DFT results

compound	space group	case	functional	remark	result	expt.
Nb7Au	Im-3m	-	PET-OMAD-S (machine-learned potential)	-	isotropic shear modulus μ (Hill approximation) 50.99 GPa; VRH Young's modulus 138.6 GPa; C11 223.7 GPa; C12 134.1 GPa; C44 55.59 GPa; highest phonon frequency at q = 0 for the cell used in the calculation 216.5 cm-1	-
Al4Sb3P	P-43m	-	DFT-PBEsol	-	calculated bandgap energy 0.79 eV	-
Al3PAsSb	Imm2	-	DFT-PBEsol	-	aggregate compressional wave velocity V_P 5.750 km s⁻¹; polycrystalline shear wave velocity 3.200 km s⁻¹; Debye temperature from elastic wave velocities 367.7 K	-
AlB2-type HfB2	P6/mmm	-	DFT (r2SCAN)	doubtful: it includes the strain energy of another functional's geometry	enthalpy of formation -1.08 eV per atom	formation enthalpy = -335.98 kJ/mol (AlB2 type, 298 K)
B1 SrSe	-	uniaxial strain ε = -0.75% along [001]	DFT-PBE	-	hole effective mass (harmonic mean over directions) 0.420 mₑ; strain energy per atom 0.535 meV/atom; σ (uniaxial, tension positive) -0.739 GPa	-
hexagonal ordered Si0.5Ge0.5	P-6m2	-	DFT-PBE	-	average volume per atom 22.1 Å³/atom	-
cubic TaNb2 intermetallic	Fd-3m	-	DFT-PBEsol	-	ρ 11.22 g/cm^3; ⟨d_NN⟩ 2.832 Å; a-axis length 7.573 Å; average nearest-neighbor distance at the 6-coordinate Nb site 2.678 Å	-
zinc telluride ZnTe	-	under uniaxial strain of +3% in the [111] direction, other dimensions fixed	DFT-PBEsol	-	calculated bandgap energy 1.05 eV	unstrained ZnTe (F-43m): band gap = 2.26 eV
trigonal calcium copper antimonide CaCu2Sb2	P-3m1	-	DFT-PBEsol	-	ρ 6.145 g/cm^3; ⟨d_NN⟩ 2.670 Å; a-axis length 4.393 Å; c 6.640 Å; average nearest-neighbor distance at the 4-coordinate Cu site 2.570 Å	-
cubic InB3N4	P-43m	ε_biax = -0.75% in the (001) plane	DFT-PBE	-	CBM effective mass 0.91 mₑ	-
trigonal Ag2CuTi intermetallic	P3m1	-	PET-OMat-S (machine-learned potential)	-	incompressibility 100 GPa	-
tetragonal tantalum tungsten silicide TaWSi4	P4/mmm	-	rev-vdW-DF2	-	enthalpy of formation -0.35 eV per atom	-
tetragonal ordered Hf0.25Ti0.75C	P4/mmm	-	DFT-PBEsol	-	lowest Γ-point phonon frequency excluding acoustic modes (imaginary reported as negative) 150.1 cm-1; phonon-induced electrical resistivity parallel to the basal plane at 300 K 18.94 uOhm cm; phonon contribution to the c-axis resistivity at 300 K 17.32 uOhm cm; electron-phonon coupling parameter 0.229; electron MFP at 300 K 17.11 nm	-
fluorite-type AuGa2	-	-	DFT-PBEsol	-	electron-phonon resistivity at 300 K 9.7 uOhm cm	resistivity = 12.9 μΩ cm (293 K, quoted from Jan and Pearson)
monoclinic ordered Mg0.75Zn0.25O	Cm	-	DFT-PBE	-	mixing energy relative to ZnO and MgO in the P63mc structure -4.769 meV/atom	-
hexagonal hafnium molybdenum nitride HfMoN2	P-6m2	constrained to the HfNbN2 lattice	DFT (r2SCAN)	-	density of electronic states g(E) within roughly 0.2 eV on either side of the Fermi level 0.597 states/eV per atom; average electron speed at the Fermi level 2.815 10⁵ m/s; polarization-averaged intraband plasma energy 3.656 eV; ab-plane unscreened plasma frequency 3.756 eV; free-carrier plasma energy in the c direction 3.447 eV; bulk resistivity × MFP, directional mean 11.75 10⁻¹⁶ Ω m²	-
delafossite CuAlO2	R-3m	-	BLYP	-	calculated bandgap energy 1.76 eV	-
magnesium oxide MgO	-	-	PBE+D3(BJ)	-	hole effective mass (harmonic mean over directions) 0.860 mₑ	-
tetragonal ordered TaGe0.5Si1.5	P4mm	-	PET-MAD-S 1.6 (machine-learned potential)	-	lowest Γ-point phonon frequency excluding acoustic modes (imaginary reported as negative) 125.5 cm-1	-
β′-AgCd	-	uniaxial strain ε = -2.4% along [111]	MS2	-	density of electronic states g(E) within roughly 0.2 eV on either side of the Fermi level 0.248 states/eV per atom; average electron speed at the Fermi level 15.29 10⁵ m/s	-
trigonal magnesium beryllium nitride MgBe2N2	P-3m1	uniaxial strain ε = -0.5% along [0001]	PBE0	-	calculated direct band gap 7.286 eV	-
Be	P63/mmc	at 5 GPa	MACE-MPA-0 (machine-learned potential)	-	lowest Γ-point phonon frequency excluding acoustic modes (imaginary reported as negative) 495.8 cm-1	-
Li2AuIn	F-43m	-	PET-OMAD-S (machine-learned potential)	-	average volume per atom 16.7 Å³/atom	volume = 16.90 Å³/atom (diffraction)
hcp Mg	-	under an applied pressure of 2 GPa	DFT (LDA)	without LO-TO splitting	highest optical phonon frequency at Γ 283 cm-1	Mg (hcp, P63/mmc) at ambient pressure: highest zone-centre phonon = 7.23 THz (290 K, Γ3+ mode, from force-constant fit to measured phonon data)